Simulation summary

With PET-OMat-S (machine-learned potential), we obtain for Cu4GaNbO8 [I-4m2] a modulus of rigidity (Hill average) of 33.49 GPa, an E_VRH of 86.65 GPa, a C11 of 248.6 GPa, a C12 of 99.02 GPa, a C13 of 48.34 GPa and a C33 of 38.07 GPa.
As measured, SnO2 (P42/mnm) has a Young's modulus of 262 GPa (single crystal, Voigt-Reuss-Hill average of ultrasonic elastic constants). As measured, SnO2 (rutile, P42/mnm) has a shear modulus of 101.8 GPa. With PBE, we obtain for trigonal SnO2 [P3221] a modulus of rigidity (Hill average) of 4.83 GPa, an E_VRH of 13.21 GPa, a C11 of 20.25 GPa, a C12 of 14.13 GPa and a C13 of 10.49 GPa.